DFT results

## SrCaAuSb in F-43m, +1.5% [100] uniaxial strain, lateral dimensions fixed
r²SCAN results
lowest optical phonon at the zone centre (negative if imaginary): 38.88 cm⁻¹

## InSbO4 in C2/m
PBEsol results
lowest optical phonon at the zone centre (negative if imaginary): 75.26 cm⁻¹

## Zr3Ga in Pm-3n
PBEsol results
lowest optical phonon at the zone centre (negative if imaginary): 117.9 cm⁻¹
electron-phonon coupling constant λ: 0.628
electrons' mean free path at 300 K: 2.644 nm

## NaGaO2 in R-3m, +3% biaxial strain parallel to (0001), zero out-of-plane strain
PBEsol results
lowest optical phonon at the zone centre (negative if imaginary): 151.9 cm⁻¹
mean electronic relative permittivity: 3.714
long-wavelength refractive index (mean over directions): 1.927
birefringence (extraordinary less ordinary index): -0.226

## Zn8PdPt in P4/m
MACE-MPA-0 (machine-learned potential) results
lowest optical phonon at the zone centre (negative if imaginary): 77.16 cm⁻¹

## Si3Se4 in Pbam
PET-MAD-S 1.6 (machine-learned potential) results
lowest optical phonon at the zone centre (negative if imaginary): 30.12 cm⁻¹

## FeCo2NiN in P4/mmm
PBEsol results
lowest optical phonon at the zone centre (negative if imaginary): 94.31 cm⁻¹

## K2LaYO4 in P2/m, +1.12% shear strain between [010] and [001]
r2SCAN+D3(BJ) results
lowest optical phonon at the zone centre (negative if imaginary): 87.16 cm⁻¹
mean electronic relative permittivity: 3.425
long-wavelength refractive index (mean over directions): 1.851

## Zr3NbPd2 in P4/mmm
HSE06 results
lowest optical phonon at the zone centre (negative if imaginary): 66.66 cm⁻¹

## CrB-type MoB, +3.6% biaxial strain parallel to (100), zero out-of-plane strain
MACE-MPA-0 (machine-learned potential) results
lowest optical phonon at the zone centre (negative if imaginary): 115.1 cm⁻¹

## AgCNS in Pnnm, -1.5% biaxial strain in the (001) plane
PBEsol results
lowest optical phonon at the zone centre (negative if imaginary): 17.57 cm⁻¹

## OsPdAs in F-43m
optB86b-vdW results
lowest optical phonon at the zone centre (negative if imaginary): 186.6 cm⁻¹

## huanzalaite (MgWO4), (001)-plane biaxial strain: +1.6%
r²SCAN results
lowest optical phonon at the zone centre (negative if imaginary): 92.26 cm⁻¹
mean electronic relative permittivity: 4.047
long-wavelength refractive index (mean over directions): 2.012
experimental value: unstrained MgWO4 (P2/c): refractive index = 2.2027 (at 633 nm, greatest principal value, prism coupler)

## anti-rutile Ti2N, -0.75% [110] uniaxial strain
HSE06 results
lowest optical phonon at the zone centre (negative if imaginary): 73.94 cm⁻¹

## La2PdZnAs2O2 in P-4m2, +1.6% [100] uniaxial strain
PBEsol results
lowest optical phonon at the zone centre (negative if imaginary): 52.99 cm⁻¹

## C40 CrSi2 in P6222, (0001)-plane biaxial strain: -3%
LDA results
lowest optical phonon at the zone centre (negative if imaginary): 216.6 cm⁻¹

## Ta2Se in P4/nmm, -1.6% [110] uniaxial strain
r2SCAN+D3(BJ) results
lowest optical phonon at the zone centre (negative if imaginary): 41.46 cm⁻¹

## Ga2Al2AsSb3 in Cm, at the lattice parameters of Ga2Al2PSb3
PET-OMat-S (machine-learned potential) results
lowest optical phonon at the zone centre (negative if imaginary): 43.88 cm⁻¹

## YZnNS in R-3m
rVV10 results
lowest optical phonon at the zone centre (negative if imaginary): 49.64 cm⁻¹

## MgCd2Hg2Te5 in R3m, (0001)-plane biaxial strain: +1%
r²SCAN results
lowest optical phonon at the zone centre (negative if imaginary): 16.76 cm⁻¹

## C15 NbCo2, +3% [111] uniaxial strain
HSE06 results
lowest optical phonon at the zone centre (negative if imaginary): -110.7 cm⁻¹

## Cd5S3Se2 in I-4m2, -1% [001] uniaxial strain
r²SCAN results
lowest optical phonon at the zone centre (negative if imaginary): 36.36 cm⁻¹

## Cs2MgSnCl6 in Fm-3m
PBEsol results
lowest optical phonon at the zone centre (negative if imaginary): 13.08 cm⁻¹

## sphalerite-type CdSe, -1.5% [110] uniaxial strain
r²SCAN results
lowest optical phonon at the zone centre (negative if imaginary): 163.2 cm⁻¹

## Ag5Al in P4/mmm, at 6 GPa
HSE06 results
lowest optical phonon at the zone centre (negative if imaginary): 64.80 cm⁻¹

## K2Li2TiSe4 in C2/m
r²SCAN results
lowest optical phonon at the zone centre (negative if imaginary): -134.6 cm⁻¹

## RuIr2Si2 in P-3m1
PET-MAD-S 1.6 (machine-learned potential) results
lowest optical phonon at the zone centre (negative if imaginary): 125.4 cm⁻¹

## Zr2InAl in P4/mmm, (100)-plane biaxial strain: -0.5%
LDA results
lowest optical phonon at the zone centre (negative if imaginary): 106.1 cm⁻¹

## In8P7As in P3m1
PET-OMat-S (machine-learned potential) results
lowest optical phonon at the zone centre (negative if imaginary): 25.86 cm⁻¹
mean lattice thermal conductivity at 300 K: 31.89 W/(m K)
lattice thermal conductivity across the c axis at 300 K: 35.40 W/(m K)
lattice thermal conductivity along the c axis at 300 K: 24.85 W/(m K)
mean lattice thermal conductivity at 300 K with a single isotope of each element: 32.00 W/(m K)

## SrTlB2O6 in R-3
MACE-MPA-0 (machine-learned potential) results
lowest optical phonon at the zone centre (negative if imaginary): 80.06 cm⁻¹

## HfSi2GeSe8 in Cmm2
r²SCAN results
lowest optical phonon at the zone centre (negative if imaginary): -109.9 cm⁻¹

## Ge4SeTe3 in Cmmm
PET-MAD-S 1.6 (machine-learned potential) results
lowest optical phonon at the zone centre (negative if imaginary): -118.4 cm⁻¹